DFT results

[DFT (r2SCAN)] (100) C15 HfW2 surface (space group #227), top layer Hf, then 2 W: work function = 3.8 eV
[DFT (r2SCAN)] Bi2Cu2O2TeS (space group P4mm), (100) surface, ending in BiCuOTe over BiCuOS: work function = 4.0 eV
[DFT (r2SCAN)] (10-10) DyRh3B2 surface (space group #191), top layer DyRh, then B: work function = 4.3 eV
[DFT (r2SCAN)] (100) Pt5AgSi surface (space group #123), top layer half a plane of Pt2Ag, then Pt3Si: work function = 4.7 eV
[DFT (r2SCAN)] (110) face-centered cubic samarium metal surface, top layer half a plane of Sm, then Sm: work function = 3.1 eV [experimental value: Sm (rhombohedral, R-3m): work function 2.7 eV]
[DFT (r2SCAN)] (101) BaAl2Si2 surface (space group #62), top layer Si, then Ba: work function = 3.1 eV
[DFT (r2SCAN)] (101) Fe3S surface (space group #82), top layer Fe, then Fe, Fe and S: work function = 4.9 eV
[DFT (r2SCAN)] (310) Ba7Sr4Ca surface (space group #12), top layer Ba7Sr4Ca, then Ba7Sr4Ca: work function = 2.5 eV
[DFT (r2SCAN)] (100) Ca2Fe2Si2C surface (space group #12), top layer Si, then Fe: work function = 4.7 eV
[DFT (r2SCAN)] Nb6RhPd (space group Pm-3), (111) surface, ending in Pd over 3 Nb: work function = 3.8 eV
[DFT (r2SCAN)] (111) indium(III) nitride surface (space group #216), top layer In, then N: work function = 3.6 eV
[DFT (r2SCAN)] (100) MoCoB surface (space group #62), top layer half a plane of Mo, then Mo: work function = 4.0 eV
[DFT (r2SCAN)] (001) TaMn2B4 surface (space group #71), top layer Mn, then B: work function = 3.4 eV
[DFT (r2SCAN)] (110) A15 Mo3Ir surface, top layer Mo, then Ir: work function = 4.2 eV
[DFT (r2SCAN)] (110) G-phase Zr6Co7Al16 surface, top layer 2 Al, then 2 Zr: work function = 4.1 eV
[DFT (r2SCAN)] (111) ZrCo4Zn surface (space group #216), top layer Zn, then Co: work function = 4.6 eV
[DFT (r2SCAN)] (011) Y3MgAgAu2Ga2 surface (space group #38), top layer Ga, then YAg: work function = 3.8 eV
[DFT (r2SCAN)] (110) Ta2CrB2 surface (space group #127), top layer half a plane of B, then Ta2B2: work function = 5.0 eV
[DFT (r2SCAN)] (100) barium boride surface (space group #221), top layer Ba, then B: work function = 2.2 eV [experimental value: work function 3.4 eV ((100) face, 300 K, field-emission retarding potential)]
[r2SCAN+rVV10] (110) rock-salt lanthanum monoselenide surface (space group #225), top layer LaSe, then LaSe: work function = 2.4 eV
[DFT (r2SCAN)] (103) tantalum monophosphide surface (space group #109), top layer Ta, then TaP: work function = 4.1 eV
[DFT (r2SCAN)] (0001) LaIr3Si7 surface (space group #167), top layer 3 Si, then Ir3Si: work function = 5.2 eV
[DFT (r2SCAN)] (001) CaGa4 surface (space group #12), top layer Ca, then Ga: work function = 2.6 eV
[DFT (r2SCAN)] (001) SrPt2Sb2 surface (space group #129), top layer half a plane of Sr, then Pt: work function = 2.5 eV
[DFT (r2SCAN)] (110) MgHf2Pt2 surface (space group #127), top layer Hf, then Pt: work function = 3.8 eV
[DFT (r2SCAN)] (112) Mn2RuSn surface (space group #119), top layer Mn2RuSn, then Mn2RuSn: work function = 4.4 eV
[DFT (r2SCAN)] (100) PrNi4Cd surface (space group #216), top layer half a plane of Cd, then 2 Ni: work function = 4.2 eV
[DFT (r2SCAN)] (001) Ti8GaC4 surface (space group #87), top layer Ti8GaC4, then Ti8GaC4: work function = 3.3 eV
[DFT (r2SCAN)] HfSn2 (space group P6222), (10-10) surface, ending in Hf over 2 Sn: work function = 3.6 eV
[DFT (r2SCAN)] (10-10) ScCuGe surface (space group #189), top layer Cu, then Ge: work function = 4.4 eV
[DFT (r2SCAN)] (10-10) NbFeB surface (space group #189), top layer B, then Nb: work function = 4.0 eV
[DFT (r2SCAN)] (101) manganese disulphide surface (space group #58), top layer S, then Mn: work function = 5.6 eV